First-principles data

At the r2SCAN meta-GGA level, Nb2NiS4 in Pnnm shows a volume of 17 Å³ per atom.

At the r2SCAN+rVV10 level, GdSI in Pmmn shows a volume of 35 Å³ per atom.

According to r2SCAN meta-GGA, Ca3Pt4Ge4 in Immm has a volume of 19 Å³ per atom.

According to r2SCAN+rVV10, CuGa2Se3Br in Cm has a volume of 24 Å³ per atom.

According to r2SCAN+rVV10, C3H6LiO7P in P-1 has a volume of 9 Å³ per atom. As measured, C3H6LiO7P (P-1) has a volume of 9.61 Å³/atom (85 K, diffraction).

According to r2SCAN meta-GGA, Ba2Au7As in P-4m2 has a volume of 25 Å³ per atom.

According to r2SCAN meta-GGA, Rh2PtZn in Cm has a volume of 14 Å³ per atom.

According to r2SCAN meta-GGA, Fr4PtS in P4/mmm has a volume of 48 Å³ per atom.

At the r2SCAN meta-GGA level, Co4AuAl5 in P4/mmm shows a volume of 12 Å³ per atom.

At the r2SCAN meta-GGA level, Li4Cd in C2/m shows a volume of 19 Å³ per atom.

At the r2SCAN meta-GGA level, CdSnO3 in Pnma shows a volume of 12 Å³ per atom.

At the r2SCAN+rVV10 level, Sn3Sb4 in R-3m shows a volume of 29 Å³ per atom.

At the r2SCAN meta-GGA level, Sr3Pd3Zn8 in Immm shows a volume of 20 Å³ per atom.

At the r2SCAN+rVV10 level, CsPbBiI6 in P312 shows a volume of 51 Å³ per atom.

At the r2SCAN meta-GGA level, Au4InSn12 in Im-3 shows a volume of 26 Å³ per atom.

At the r2SCAN+rVV10 level, HgReO4Cl in C2/m shows a volume of 19 Å³ per atom.

According to r2SCAN+U, Ag2CuCdCl6 in P1 has a volume of 23 Å³ per atom.

According to r2SCAN+rVV10, KLa2S3 in P6_3/mmc has a volume of 27 Å³ per atom.

According to r2SCAN+rVV10, CsCdAlSb2 in Cmme has a volume of 35 Å³ per atom.

At the r2SCAN+U+rVV10 level, PbFe(TeO3)2 in C2/c shows a volume of 17 Å³ per atom.

At the r2SCAN meta-GGA level, YSc2As in Cmcm shows a volume of 23 Å³ per atom.

According to r2SCAN meta-GGA, SrMg2WN4 in Pmn2_1 has a volume of 15 Å³ per atom.

At the r2SCAN meta-GGA level, Y2Sc3Pt4 in P2_1/c shows a volume of 21 Å³ per atom.

According to r2SCAN meta-GGA, Co2AlSi in Fm-3m has a volume of 11 Å³ per atom.